Simulation summary

At the PET-OMat-S (machine-learned potential) level, WIr7 [Fm-3m, cubic] shows a volume of 14.6 Å³/atom.
According to OFR2, V2Pd3Au3 [Fmmm, orthorhombic] has a volume of 15.4 Å³/atom.
According to r2SCAN, TaSi7C8 [P3m1, trigonal] has a volume of 10.8 Å³/atom.
At the SevenNet-0 (machine-learned potential) level, ZnAl2B6 [P6/mmm, hexagonal] (P6/mmm ordered phase, 42% dissimilar pairs) shows a volume of 8.8 Å³/atom.
According to r2SCAN, CrRuP [Pnma, orthorhombic] has a volume of 13.4 Å³/atom.
According to PBEsol+U, La2Ir3PdSi4 [P-4m2, tetragonal] has a volume of 17.5 Å³/atom.
At the PET-OMAD-S (machine-learned potential) level, ZrPtSn2S8 [C2/m, monoclinic] shows a volume of 22.1 Å³/atom.
At the PBEsol level, LaYScGaC [Pmmm, orthorhombic] (-1.6% biaxial strain parallel to (001)) shows a volume of 21.5 Å³/atom.
At the LDA level, MnAl2Ga [P63/mmc, hexagonal] (90-degree spiral spin configuration) (remark: doubtful) shows a volume of 14.0 Å³/atom.
At the PBEsol level, Hf4ZrMn5 [P4/mmm, tetragonal] (opposite spins on successive (100) layers) shows a volume of 15.2 Å³/atom.
At the PBEsol level, InGa3AsPSb2 [I212121, orthorhombic] shows a volume of 26.2 Å³/atom.
According to MACE-MPA-0 (machine-learned potential), Na2NiO2 [Immm] (-1.5% biaxial strain in the (100) plane) has a volume of 13.0 Å³/atom. In experiments on unstrained Na2NiO2 (Cmc21), the volume is 11.84 Å³/atom (diffraction).
According to PBEsol, HfRuRhIn [P-43m, cubic] has a volume of 16.2 Å³/atom.
According to r2SCAN, Na2PdNiH6 [P-3m1] has a volume of 10.6 Å³/atom.
At the PBEsol level, MnIr5 [Cmmm, orthorhombic] shows a volume of 13.7 Å³/atom.
At the PBEsol level, Hg3Be2S5 [R3m, rhombohedral] (uniaxial strain ε = -1% along [0001]) shows a volume of 20.5 Å³/atom.
According to PBEsol, LuSc2ZnN [P4/mmm, tetragonal] has a volume of 17.4 Å³/atom.
According to PBEsol, Ir5Ag [P4/mmm] has a volume of 14.5 Å³/atom.
At the PBEsol level, PbSi6CGe6 [Cm, monoclinic] (-0.5% biaxial strain parallel to (001)) shows a volume of 20.2 Å³/atom.
According to r2SCAN, Ta4Au [Fmmm] has a volume of 17.9 Å³/atom.
According to PET-OMat-S (machine-learned potential), tetragonal BaMoO4 (-1.5% biaxial strain parallel to (001)) has a volume of 17.2 Å³/atom. Experimentally, unstrained BaMoO4 (I41/a) has a volume of 16.67 Å³/atom (298 K, diffraction).
According to PET-OMAD-S (machine-learned potential), δ-NbNi3 (uniaxial strain ε = -2% along [100]) has a volume of 11.8 Å³/atom. When unstrained NbNi3 (Pmmn) is measured, the volume is 12.44 Å³/atom (diffraction).
According to rev-vdW-DF2, 3R graphite (C) (under 4 GPa pressure) has a volume of 8.1 Å³/atom. In the lab, C (R-3m) at ambient pressure shows a volume of 8.74 Å³/atom (diffraction).
At the PBEsol level, La2Cr3Si [P63/mmc, hexagonal] shows a volume of 18.3 Å³/atom.